Computed values

ferroelectric sodium nitrite by PET-OMat-S (machine-learned potential) (remark: without LO-TO splitting) → maximum zone-center phonon frequency (no LO-TO splitting) 1307 cm⁻¹ [experiment: highest zone-centre phonon = 1320 cm⁻¹ (ferroelectric, 298 K, nu1 internal mode, A1; only TO frequencies listed)]
Hf3OTa [Pm-3m, no. 221] by DFT (r2SCAN) (remark: without LO-TO splitting) → maximum zone-center phonon frequency (no LO-TO splitting) 480 cm⁻¹
AuFe4Zr [F-43m, no. 216] by DFT (PBEsol) (remark: without LO-TO splitting) → maximum zone-center phonon frequency (no LO-TO splitting) 319 cm⁻¹
wolframite nickel tungstate, (001)-plane biaxial strain: -2% by SevenNet-0 (machine-learned potential) (remark: not the ground state; without LO-TO splitting) → maximum zone-center phonon frequency (no LO-TO splitting) 838 cm⁻¹ [experiment: unstrained NiWO4 (wolframite, monoclinic P2/c): highest zone-centre phonon = 890 cm⁻¹ (powder, Raman spectroscopy)]